Calculated properties

| Formula | Symmetry | Case | Theory | Theoretical E$_{g}$^dir [eV] | measured |
|---|---|---|---|---|---|
| jeppeite (K2Ti6O13) | C2/m | - | PBE0 | 5.38 | band gap = 3.5 eV (powder) |
| monoclinic GeP | C2/m | on the r2SCAN+rVV10 structure | HLE17 | 1.11 | band gap = 0.9 eV |